crystal	space group	case	experimental value	theory	cell volume per atom [Å3/atom]
barium lutetium silicide (BaLu2Si2)	P-3m1	-	-	r²SCAN	31.9
scandium osmium telluride (Sc7Os2Te2)	Imm2	spin-restricted	-	r²SCAN	22.0
CrI3	C2/m	-	-	r2SCAN+rVV10	34.3
Na2WTcO6	P21/c	-	-	r2SCAN+U	11.2
BeO6P2	Fdd2	-	BeO6P2 (P21/c): volume 11.51 Å³/atom (diffraction)	r2SCAN+rVV10	15.8
barium copper palladium oxide (Ba2CuPdO4)	C2/m	-	-	r²SCAN	16.8
potassium iron oxide (K3FeO4)	Pnma	-	volume 17.15 Å³/atom (diffraction)	r²SCAN	16.9
sodium rhodium aluminum silicide (NaRh6AlSi3)	P-6m2	-	-	r²SCAN	14.4
I4S9V4	P4/nmm	-	-	r2SCAN+rVV10	27.7
Sr-Mg-Rh compound SrMg2Rh2	I4/mmm	-	-	r²SCAN	21.0
Po2S3	Pnma	-	-	r2SCAN+rVV10	28.6
gadolinium rhodium silicide (GdRh2Si)	R-3m	-	-	r²SCAN	16.7
BBeH2Ni4	I422	-	-	r²SCAN	7.3
Cl2Mn2O	Fdd2	-	-	HSE06	18.5
Mn-Ru compound MnRu	Pm-3m	-	-	r²SCAN	13.4
sodium fluoride (NaF)	Cmcm	-	NaF (Fm-3m): volume 12.44 Å³/atom (303 K, diffraction)	r²SCAN	12.1
KInS2	R-3m	-	KInS2 (C2/c): volume 27.91 Å³/atom (diffraction)	r²SCAN	24.0
Gd-Sc-Bi compound GdScBi	I4/mmm	-	-	PBE	28.1
tungsten nickel beryllium boride (W2Ni2BeB)	Pmn2_1	-	-	r²SCAN	10.6
osmium iridium boride (Os8IrB)	P-6m2	-	-	PBE	13.5
hcp Re	P6_3/mmc	spin-restricted	Re (P63/mmc): volume 14.71 Å³/atom (diffraction)	r²SCAN	14.7
cobalt selenide (CoSe)	P-3m1	-	CoSe (P63/mmc): volume 15.12 Å³/atom (diffraction)	r²SCAN	21.9
holmium tungsten boride (Ho3W2B10)	P2/m	-	-	PBE	10.9
Ce-Nb-Ru compound CeNb5Ru4	P4/m	-	-	r²SCAN	16.9
BrCl2Rb	Pnma	-	-	r2SCAN+rVV10	30.1
potassium silver copper fluoride (K2AgCuF6)	R3	-	-	r²SCAN	15.8
zirconium antimonide (Zr3Sb)	Pm-3n	-	-	PBE	22.2
rubidium strontium calcium chloride (RbSrCaCl5)	P2_1/c	-	-	r2SCAN+rVV10	26.5
potassium thallium bismuth chloride (K2TlBiCl6)	Fm-3m	-	-	r2SCAN+rVV10	35.8
Fe-Co compound FeCo4	Pnma	-	-	PBE	11.1
lithium yttrium nickel silicide (LiYNiSi)	F-43m	-	-	r²SCAN	14.9
cesium ytterbium cadmium fluoride (Cs2YbCdF6)	Fm-3m	-	-	r²SCAN	18.8